DFT results

Formula	Symmetry	Case	Method	Result	experimental value
cubic ordered K0.25Na0.75Cl	Pm-3m	-	PBE	polycrystalline transverse sound velocity 2.497 km s⁻¹; Debye temperature from elastic constants 279.6 K	-
GaP (gallium monophosphide)	-	-	HSE06@PBE	computed band gap 2.25 eV	band gap 2.2 eV (surface-barrier photoresponse)
MgZnO2	I41/amd	-	r²SCAN	computed band gap 2.59 eV	MgZnO2 (alloy, P63mc): band gap 4.5 eV (film)
Pb2CdTe3	P-3m1	-	HSEsol	computed minimum direct band gap 1.141 eV	-
cubic boron monoarsenide	F-43m	(001) biaxial strain, ε = +3%	LDA	electron effective mass m* 0.30 m0	-
hcp Re	P63/mmc	-	PET-OMAD-S (machine-learned potential)	bulk modulus B 331 GPa	bulk modulus 366.9 GPa (single crystal, 298 K, Reuss value from single-crystal elastic constants)
tetragonal TiSb2 (titanium diantimonide)	I4/mcm	+1.5% biaxial strain in (001), no Poisson relaxation	PBEsol	Drude ħω_p (rms average over x, y and z) 1.595 eV; ħω_p,ab 1.489 eV; Drude plasma energy ħω_p along the c axis 1.790 eV; direction-averaged ρλ 69.31 10⁻¹⁶ Ω m²; ρλ perpendicular to the c-axis 86.21 10⁻¹⁶ Ω m²; ρ × λ parallel to the c axis 49.79 10⁻¹⁶ Ω m²	-
zinc-blende Si0.5Ge0.5	-	(001) biaxial strain, ε = -1%	CHGNet 0.3.0 (machine-learned potential)	strain-induced change in total energy 0.419 meV per atom; average of the two in-plane principal stresses (tension taken as positive) -0.419 GPa	-